Computed values

1. Rb3NbSe3Te (Cc): PET-OMAD-S+D3(BJ) (machine-learned potential) heat of formation -0.95 eV atom⁻¹
2. C20H17N3O3 (P1): HSE06+D3(BJ) calculated minimum vertical band gap 4.144 eV
3. MnB4 (Pnnm), +0.75% uniaxial strain along [100]: r²SCAN+rVV10 total magnetic moment per atom 0.13 μB/atom
4. Ge1 Ni1 Pd1 Y2 (Imm2): r2SCAN V/N 19.3 Å^3/atom
5. Ag2 Cs2 Hf1 S4 (C222): HSE06 calculated minimum vertical band gap 3.640 eV, directional harmonic mean hole mass ⟨1/mh*⟩⁻¹ 0.860 m_e
6. Fe2 Mn2 Ni3 Pt1 (I4mm): WC total magnetic moment per atom 1.36 μB/atom
7. Cr7Ge (Pm-3): PBEsol V/N 11.5 Å^3/atom
8. C18H16N2O4 (P-1), at 1.5 GPa: r²SCAN+D3(BJ) V/N 8.5 Å^3/atom; vs experimental value: C18H16N2O4 (P-1) at ambient pressure: volume = 9.92 Å³/atom (293 K, diffraction)
9. Ca2 Ni1 O4 (I4/mmm), spins ferromagnetic: PBEsol heat of formation -2.08 eV atom⁻¹
10. Cd1 Mg4 Se8 Zn3 (C2): LDA V/N 24.7 Å^3/atom
11. Ga2 Ru3 V3 (R3m): r²SCAN+SOC V/N 13.4 Å^3/atom
12. Zr2AlC MAX phase (P63/mmc): vdW-DF3-opt1 V/N 17.2 Å^3/atom
13. Co1 Ir2 Mn13 (P4/mmm): MACE-MPA-0 (machine-learned potential) arithmetic mean of the Voigt and Reuss shear moduli 95.34 GPa, Young's modulus E in the Hill approximation 231.1 GPa, elastic stiffness c11 297.1 GPa, elastic stiffness c12 16.56 GPa, elastic stiffness c13 94.54 GPa, elastic stiffness c33 199.9 GPa
14. Sr3V2O8 (R-3m): r2SCAN conduction-band effective mass 2.21 m_e
15. Al4 Co1 Ru2 (R-3m): LAK heat of formation -0.46 eV atom⁻¹
16. BiSe2 (C2/m): LDA (remark: doubtful) conduction-band effective mass 0.18 m_e
17. Cu6 Ta7 (R-3m): N12 V/N 14.8 Å^3/atom
18. Ge1 Pt7 (Fm-3m), -2% uniaxial strain along [110]: PET-OMat-S (machine-learned potential) V/N 15.5 Å^3/atom
19. As1 Ga3 S2 Se1 (Cm): rev-vdW-DF2 (remark: doubtful: the gap is so narrow that the bands may be inverted) conduction-band effective mass 0.36 m_e
20. Cs6 O1 S2 (P-3m1), at 0.5 GPa: r2SCAN optical absorption threshold at 10 per micron 3.163 eV, reflectance R at λ = 589 nm 13.72 %, 589 nm refractive index 2.177, extinction coefficient κ (λ = 589 nm) 0.000, 193 nm refractive index 1.444, extinction coefficient κ (λ = 193 nm) 0.887
21. 9R-barium metagermanate: SevenNet-0 (machine-learned potential) lowest zone-center optical phonon frequency (negative if imaginary) 70.88 cm^-1
22. Au1 Zn1 (P2_1/m): HISS V/N 15.8 Å^3/atom; vs experimental value: Au1 Zn1 (Pm-3m): volume = 16.23 Å³/atom (diffraction)
23. Ga3Cd2 (R-3m): PBEsol V/N 19.9 Å^3/atom
24. Co2 Ge3 Pd5 Si1 (P3m1), on the lattice of Ni5Co2SiGe3: PBEsol calculated band gap 0.00 eV
25. Al1 K2 O6 Ta1 (Fm-3m), -3% uniaxial strain along [001]: PET-OMat-S (machine-learned potential) total energy per atom referenced to zero strain 8.153 meV atom⁻¹, axial stress under uniaxial loading (tensile positive) -7.402 GPa
26. Al3 Nb1 Pt2 (P4/mmm): PBEsol heat of formation -0.74 eV atom⁻¹
27. Nb3 Ta10 (P-1), at 6 GPa: r2SCAN lattice parameter along the a axis 5.428 Å, lattice parameter b 5.440 Å, c-axis length 8.004 Å, mass per unit volume 15.19 g/cm³, average nearest-neighbour interatomic distance 2.813 Å, shortest bond length from Nb to its first coordination sphere 2.793 Å
28. Sn4Si9C (Cm): AM05 V/N 21.4 Å^3/atom
29. P2 Pd1 Pt1 Tm2 (P-4m2): PBEsol (remark: doubtful: the average over energy may be far from the value at the Fermi level itself, and can even change the other way) electronic density of states near the Fermi level (within about 0.2 eV) 3.180 states/eV per atom
30. Br5 Cu3 K2 (C2/m): WC (remark: doubtful: it includes the strain energy of another functional's geometry) heat of formation -0.97 eV atom⁻¹
31. Fe1 Ga1 Y1 (P4/nmm), +2% biaxial strain in the (110) plane: PBEsol V/N 18.9 Å^3/atom
32. Br1 Ca1 O6 Rh1 (P312), -2.4% biaxial strain in the (0001) plane: r2SCAN V/N 12.1 Å^3/atom